DFT results

NaNbB2O6 [Cc, No. 9] by DFT (r2SCAN) → mean atomic volume 13.5 Å³ per atom
ordered NbO2Br0.5Cl0.5 [Pmn21, No. 31] by r2SCAN+rVV10 → mean atomic volume 18.8 Å³ per atom
gallium orthoarsenate (GaAsO4) [P21/c, No. 14] by DFT (r2SCAN) → mean atomic volume 9.5 Å³ per atom [measured: GaAsO4 (P3121): volume = 13.61 Å³/atom (173 K, diffraction)]
magnesium tetrafluoroborate (Mg(BF4)2) [P-3m1, No. 164] by DFT (r2SCAN) → mean atomic volume 11.6 Å³ per atom